Calculated properties

Formula	Symmetry	System	experimental value	Theory	Remark	Result
Nb2MoS5Se	-	sheet	-	GGA-PBE	doubtful	CBM depth below vacuum 5.8 eV
SiGe	P63/mmc	at 4 GPa	-	GGA-PBE	-	Fermi-level density of states 0.350 states/eV per atom
Zn$_2$PCl	P$\bar{6}$m2, No. 187	-	-	SevenNet-l3i5 (machine-learned potential)	-	lowest Γ-point phonon frequency excluding acoustic modes (imaginary reported as negative) -197.4 cm-1
TlAgNiF$_4$	I4mm, No. 107	-	-	GGA-PBEsol	-	volume per atom 14 Å3/atom
Mg$_2$Cd$_4$Se$_3$Te$_3$	P3m1, No. 156	-2.4% strain along [11$\bar{2}$0], no Poisson relaxation	-	r²SCAN	-	theoretical VBM–CBM gap 0.9 eV
3R-WS$_2$	-	biaxially strained by -1% in the (10$\bar{1}$0) plane	-	SevenNet-l3i5+D3(BJ) (machine-learned potential)	-	lowest Γ-point phonon frequency excluding acoustic modes (imaginary reported as negative) 242.4 cm-1
ZrNiGe2	Pmn21	+2% biaxial strain in the (010) plane	-	GGA-PBE	-	density of states within about 0.2 eV of the Fermi energy 0.411 states/eV per atom
SnF$_2$Br$_2$	Cmmm, No. 65	cell parameters taken from TiF$_2$Br$_2$	-	HSE	-	theoretical VBM–CBM gap 2.4 eV
B1 CrN	-	-	Young's modulus = 400 GPa (298 K); CrN (Fm-3m): C11 = 540 GPa (film, X-ray diffraction strain analysis of a polycrystalline coating), Poisson's ratio = 0.22 (film)	PET-OMat-S (machine-learned potential)	not the ground state	VRH shear modulus G 136.0 GPa; Young's modulus E in the Hill approximation 332.8 GPa; stiffness matrix element C11 452.8 GPa; stiffness matrix element C12 74.32 GPa; stiffness matrix element C44 108.8 GPa; Poisson's ratio from the Hill-averaged bulk and shear moduli 0.223
PbPd2O3	Cmmm	-	-	SCAN	-	density of states within about 0.2 eV of the Fermi energy 0.468 states/eV per atom
CaTa$_2$O$_6$	P4$_2$/mnm, No. 136	biaxially strained by +1.6% in the (100) plane	-	GGA-PBE	-	c-axis length 9.786 Å; calculated density 7.012 g/cm³; average nearest-neighbor distance 2.045 Å; shortest Ta nearest-neighbour distance 2.012 Å; longest Ta–neighbour distance in the first coordination sphere 2.035 Å; relative change in the (100) interplanar spacing -1.736 %
W7Mo	C2/m	+1% biaxial strain in the (001) plane	-	GGA-PBE	-	longest Mo–neighbour distance in the first coordination sphere 2.783 Å; relative change in the (001) interplanar spacing -0.812 %